Simulation summary

- cesium thallium chloride Cs2TlCl5 (I4mm): r2SCAN V/N 37 Å³/atom; vs lab value: Cs2TlCl5 (Pnma): volume 32.49 Å³/atom (diffraction)
- cadmium mercury sulfide CdHg2S3 (P1): LDA (remark: doubtful: it includes the strain energy of another functional's geometry) alloy formation enthalpy from the P3221 parent compounds HgS and CdS 5.563 meV/atom
- ordered BeZn0.5Cd0.5Se2 (Pc): PBEsol effective mass of electrons 0.17 m_0
- ordered MgS0.5Te0.5 (P3m1), uniaxial strain ε = -2% along [0001]: HSE06 avg. transverse strain εT 0.625 %
- intermetallic HfIrCoAl (F-43m): HSE06 computed Eg 0.0 eV
- half-Heusler TiIrSb (F-43m), at 2 GPa: HISS computed minimum vertical band gap 2.879 eV; vs lab value: TiIrSb (F-43m) at ambient pressure: smallest direct gap 2.4 eV (powder, diffuse reflectance)
- InGa2BN4 (R3m): GFN1-xTB (tight binding) (remark: without LO-TO splitting) ω_max(Γ) 981 cm-1
- BaCa4Cd (P4/mmm), +3% biaxial strain in the (001) plane: HSE06 V/N 43 Å³/atom
- intermetallic ScZnGaAl (Pmmm): r2SCAN EPC constant λ 0.229, mean free path of electrons at 300 K 17.36 nm
- ε-InSe (P-6m2), -1% uniaxial strain along [0001]: rev-vdW-DF2 energy difference ΔE with respect to the unstrained lattice 0.293 meV/atom, uniaxial normal stress (compression negative) -0.284 GPa
- intermetallic TiCo4Ag3 (I4/mmm): PBEsol (remark: doubtful) magnetic moment 0.6 μ_B/atom
- In2SiO (I-42d): PBEsol density of states N(E) averaged over approximately EF ± 0.2 eV 0.099 states/eV per atom, G_Hill 18.84 GPa, isotropic Young's modulus in the Voigt–Reuss–Hill (VRH) scheme 52.02 GPa, elastic stiffness coefficient c11 80.18 GPa, elastic stiffness coefficient c12 67.49 GPa, elastic stiffness coefficient c13 65.32 GPa